Computed values

## diamond-cubic Ge(111), 13.3 Å film, hydrogen-capped
LDA results
electron affinity: 3.4 eV

## FeIn2MnO6 in P-6m2, #187
LDA+U results
remark: not the ground state
mean density of states in a window of roughly ±0.4 eV centred on EF: 0.068 states/eV per atom
spin polarization around the Fermi energy: -22.79 %
largest atomic spin magnetic moment: 4.087 Bohr magnetons

## Ga5InN6 in Cm, #8, substitutional antimony on the nitrogen site (Sb_{N}) (site 1 of 6), 1 in 18
SevenNet-l3i5 (machine-learned potential) results
substitutional energy: 6.5 eV

## K2Se3(110) in Cmc2_1, #36, 6.0 Å film
PBE results
remark: doubtful: it includes the strain energy of another functional's geometry
surface energy σ: 0.1 J m⁻²

## Au2InSbSn2 in P-4m2, #115
PBEsol results
mean density of states in a window of roughly ±0.4 eV centred on EF: 0.407 states/eV per atom

## MgO2Pb(100) in P4/nmm, #129, 9.6 Å film
vdW-DF-cx results
ionisation energy: 5.1 eV

## fluorite-type Al2Cu in Fm-3m, #225, substitutional cobalt on the copper site (Co_{Cu}), 25% Co
PBE results
length of lattice vector a: 5.761 Å
⟨d⟩ from the doped site to its 8 NNs: 2.429 Å
atomic volume change ΔΩ/Ω0: -1.311 %

## In4MnNi8Re3 in Pm-3m, #221
SevenNet-l3i5 (machine-learned potential) results
bulk modulus: 151 GPa

## Mg2Ir4GaSb in R-3m
PBE results
remark: doubtful
mean density of states in a window of roughly ±0.4 eV centred on EF: 0.391 states/eV per atom

## Au2O4S in Fddd, #70, ultrathin sheet, 4 layers
r2SCAN+D3(BJ) results
cleavage energy Ecl: 0.4 J m⁻²

## GeN2OSi in Cm, #8
PBE results
electron effective mass m*: 0.45 m_e

## zircon-type LuO4V in I4_1/amd, #141, neutral vanadium vacancy (Vac_{V}), 36-atom cell
HSE06 results
theoretical maximum gap around the Fermi energy: 1.423 eV
theoretical highest occupied to lowest unoccupied eigenvalue gap: 0.452 eV
cell spin magnetic moment: 5 Bohr magnetons
largest atomic spin magnetic moment: 1.130 Bohr magnetons
experimental value: undoped LuO4V (I41/amd): band gap 3.79 eV (normal-incidence reflectance maximum)